First-principles data

Calculations on tetragonal K₃TaO₈ (I-42m) (-0.75% biaxial strain in the (001) plane) with LDA yield an effective mass of electrons of 1.47 m0.

With WC, we obtain for orthorhombic W₃MoO₁₂ (Pmm2) (remark: doubtful: it includes the strain energy of another functional's geometry) an E_f of -2.13 eV atom⁻¹.

With rev-vdW-DF2, we obtain for WMoSe2Te2 (P3m1) (-1% biaxial strain in the (0001) plane) a lattice parameter a of 3.384 Å, a c lattice constant of 13.65 Å, a calculated density of 8.496 g/cm^3, an average nearest-neighbor distance of 2.607 Å, a shortest bond length from Se to its first coordination sphere of 2.548 Å and a longest Se–neighbour distance in the first coordination sphere of 2.555 Å.

With PET-OMat-S (machine-learned potential), we obtain for monoclinic MnFe₂Ni₃ (C2/m) a wavenumber of the lowest-lying optical phonon at the Brillouin zone centre (negative if imaginary) of 142.9 cm⁻¹.

Calculations on K4PbTe3 (I4/mcm) (on the lattice of Tl4PbTe3) with r2SCAN yield an average nearest-neighbor distance of 3.235 Å and an average of the 9 shortest interatomic distances from the K site of 3.568 Å.

With HSE06@PBE, we obtain for trigonal Mo₄SeTe₇ (P3m1) (-1% uniaxial strain along [1-100]) a calculated band gap Eg of 0.90 eV.

With LDA, we obtain for hexagonal HfTiN₂ (P-6m2) (+2.25% shear strain between [11-20] and [1-100]) (remark: doubtful) an average Fermi velocity of 4.198 10⁵ m/s.

Calculations on an ultrathin sheet of WSSe with SCAN yield a WF of 5.41 eV.

With MACE-MPA-0 (machine-learned potential), we obtain for orthorhombic Ti₃CoPd₂Ge₃ (Amm2) an E_f of -0.66 eV atom⁻¹.

Experimentally, Al2SiO5 (sillimanite, Pnma) has a formation enthalpy of -2587.8 kJ/mol, or -3.3525 eV/atom (298 K, adjusted within uncertainties for consistency among polymorphs, calorimetry and phase equilibria). Calculations on Al2SiO5 (Cmcm) with PBE+D3 yield an E_f of -2.86 eV atom⁻¹.

With PBE, we obtain for rhombohedral InGaN₂ (R3m) (remark: without LO-TO splitting) a highest optical phonon frequency at Γ of 621 cm⁻¹.

Calculations on Sc2Y2AlN5 (R3m) (+0.75% biaxial strain in the (0001) plane) with PBEsol yield a lattice parameter a of 3.256 Å, a c lattice constant of 39.14 Å, a calculated density of 5.057 g/cm^3, an average nearest-neighbor distance of 2.262 Å, a shortest bond length from N to its first coordination sphere of 2.177 Å and a longest N–neighbour distance in the first coordination sphere of 2.371 Å.

With LAK, we obtain for hexagonal WMo₃Se₈ (P-6m2) an effective mass of electrons of 0.59 m0.

With r2SCAN, we obtain for monoclinic Co₄GeSi₃ (P2₁) (at 10 GPa) a V/N of 10.5 Å3/atom.

Calculations on K2MgNiF6 (Fm-3m) (at 5 GPa) with PBEsol yield a total magnetic moment per atom of 0.20 μB/atom.

With HSE03, we obtain for WMo3S8 (Cm) a calculated lowest direct band-gap energy E_dir of 1.942 eV.

Experimentally, PbTiO3 (I4/m) has a = 12.385, c = 3.82 Å (293 K, synchrotron powder diffraction). Experimentally, PbTiO3 (macedonite, tetragonal, P4mm) has a density of 7.82 g/cm³ (natural mineral). Calculations on pre-perovskite lead(II) titanate with PBE yield a lattice parameter a of 12.70 Å, a c lattice constant of 3.794 Å, a calculated density of 6.584 g/cm^3, an average nearest-neighbor distance of 1.928 Å and a shortest interatomic distance involving Pb of 2.256 Å.

Calculations on cubic VFeIrGe (F-43m) with SCAN (remark: not the ground state) yield a density of states within about 0.2 eV of the Fermi energy of 0.321 states/eV per atom, an average Fermi velocity of 2.210 10⁵ m/s, a spin polarization near the Fermi level of -9.12 % and a maximum site-projected spin moment of 2.220 Bohr magnetons.

With PBEsol, we obtain for ilmenite-type magnesium metastannate (R-3) (at 5 GPa) a V/N of 11.0 Å3/atom.

Measurements on AuSn (P63/mmc) find a = 4.323, c = 5.517 Å (δ) and a density of 11.833 g/cm³ (287.8 K, specific gravity of alloy at this composition). With PBE, we obtain for delta-AuSn a lattice parameter a of 4.414 Å, a c lattice constant of 5.659 Å, a calculated density of 10.98 g/cm^3, an average nearest-neighbor distance of 2.872 Å, a shortest bond length from Sn to its first coordination sphere of 2.915 Å and a longest Sn–neighbour distance in the first coordination sphere of 2.915 Å.

As measured, unstrained SiC (8-layer polytype, P63mc) has a volume of 10.34 Å³/atom (diffraction). Calculations on 8H-carborundum (+1.6% biaxial strain in the (0001) plane) with MACE-MPA-0 (machine-learned potential) yield a V/N of 10.9 Å3/atom.

Calculations on rhombohedral Hg₂SeTe (R3m) with Stillinger-Weber (force field) yield a V/N of 30.8 Å3/atom.

Calculations on cubic K₂AgInCl₆ (Fm-3m) with PBEsol yield a calculated density of 3.155 g/cm^3, an average nearest-neighbor distance of 2.748 Å, a lattice parameter a of 10.26 Å and an average of the 12 shortest interatomic distances from the K site of 3.629 Å.

Experiment gives unstrained Mg2SiO4 (forsterite, Pnma) a band gap of 8.8 eV. With HSE06+D3(BJ), we obtain for trigonal dimagnesium silicate (P-3m1) (+3% biaxial strain in the (10-10) plane) a calculated lowest direct band-gap energy E_dir of 6.222 eV.